r²SCAN+D4 run on Bi2S3 in Pnma finished: volume = 24.0 Å3/atom [experiment: volume = 25.36 Å³/atom (diffraction)]
r²SCAN+U run on CaFe2Na2O5 in C2 finished: maximum local magnetic moment = 4.03 μB, magnetic polarization J = 0.00 T, energy change from FM to the most stable non-FM ordering = -30.1 meV per magnetic atom
HSE06 hybrid DFT run on CuNbO3 in C2/m finished: net spin moment = 0.00 μB per atom
HSE06 hybrid DFT run on Li2CO3 in C2 finished: calculated electronic band gap = 6.71 eV [experiment: Li2CO3 (C2/c): optical gap = 7.5 eV (roughly, between 7.1 and 7.6 eV by the onset's assumed shape, at 295 K, by reflection electron energy loss spectroscopy)]
r²SCAN+rVV10 run on Cl4KTl in I41/a finished: formation energy per atom = -1.42 eV/atom
HSE06 hybrid DFT run on SrO in R3m finished: calculated minimum vertical gap between the valence and conduction bands = 3.89 eV [experiment: SrO (phase not stated): smallest direct gap = 5.79 eV (2 K, at X)]
r2SCAN meta-GGA run on VO in P63/mmc finished: maximum local magnetic moment = 1.55 μB, magnetic polarization J = 1.19 T
r2SCAN meta-GGA run on UIrGe in P-62m finished: density ρ = 14.93 g/cc, cohesion energy = 6.12 eV/atom, D(E_F) = 0.716 per eV per atom
DD-r²SCANH with spin-orbit coupling run on Cs2O3Sn2 in R-3m finished: smallest vertical gap relative to the band gap E_g, both from DD-r2SCANH = 0.00 eV
r2SCAN meta-GGA run on MnSiTa in P-62m finished: density ρ = 10.40 g/cc, formation energy ΔE_cp relative to the most competing phases = 24 meV per atom, cohesion energy = 5.84 eV/atom, D(E_F) = 0.50 per eV per atom
an optimally tuned hybrid (PBE-based) run on NaO3Ta in R-3 finished: optimally tuned short-range exact-exchange fraction = 26.0 %, Wannier function spread (tuning orbital) = 1.07 Å²
r²SCAN+rVV10 run on ordered Hg0.5Cd0.5PS3 in P-31c finished: volume = 22.0 Å3/atom